Simulation summary

r2SCAN+rVV10 predicts that HgF2·H2O (space group No. 54) has a volume per atom of 10.2 Å³/atom.
r2SCAN gives the (201) surface of LBO (LiB3O5) (space group Pna21) a surface energy σ of 0.58 J/m2.
the study of adsorption in HSE06 (starting from r2SCAN's structures) gives a (100) slab of Bi1 Br4 Cu1 (space group No. 88) a HSE06 adsorption energy of CO of -0.52 eV.
r2SCAN gives ScMn6Sn6 (space group P6/mmm) (remark: the magnetic order is undecided) a largest atom-resolved magnetic moment of 3.57 Bohr magnetons, a magnetization of 0.00 T, an absolute DOS spin polarization at E_F of 0.00 % and a FM stabilisation energy against the most favourable competing order of -3.6 meV per magnetic atom. Experimentally, ScMn6Sn6 (P6/mmm) has an ordered moment of 2.15 μB (powder, for Mn, 2 K, neutron diffraction).
r2SCAN gives Cu22 Mg1 Sr6 (space group No. 225) an E_form of 0.00 eV atom⁻¹.
r2SCAN gives a (100) slab of C6 Pb2 Sn2 Zr9 (space group No. 12) a surface energy σ of 0.36 J/m2.
r2SCAN predicts that Ba7CuAl17Se32 (space group P1) has an E_form of -1.39 eV atom⁻¹.
r2SCAN predicts that Mo2 O11 Sb2 (space group No. 155) has a clamped-ion permittivity ε_∞ computed with the r2SCAN functional of 3.69.
r2SCAN+U gives Co8 O32 Os1 S7 (space group No. 6) (remark: the magnetic order is undecided) a largest atom-resolved magnetic moment of 2.62 Bohr magnetons, a magnetization of 0.21 T and a FM stabilisation energy against the most favourable competing order of -3.7 meV per magnetic atom.
r2SCAN gives Ba3 In1 Ir1 O3 (space group No. 129) a magnetic moment per atom of 0.00 μB/atom.
r2SCAN+rVV10 predicts that Cs1 Ge3 Ni3 (space group No. 164) (NM calculation) has an E_form of -0.20 eV atom⁻¹.
r2SCAN gives N20 Si11 W4 (space group No. 164) a magnetic moment per atom of 0.00 μB/atom.
r2SCAN predicts that Ba3 O12 Rb1 Zr4 (space group No. 229) has an E_form of -3.36 eV atom⁻¹.
vdW-DF-cx gives SrIBr (strontium bromoiodide) (space group No. 164) a magnetic moment per atom of 0.00 μB/atom.
r2SCAN+rVV10 gives Ca1 Hf1 N11 O1 Y10 (space group No. 123) a surface energy γ of the lowest-energy face in its most stable termination of 0.91 J/m2.
HSE06 predicts that CaMg15O16 (space group Cmmm) has a calculated electronic band gap of 6.36 eV.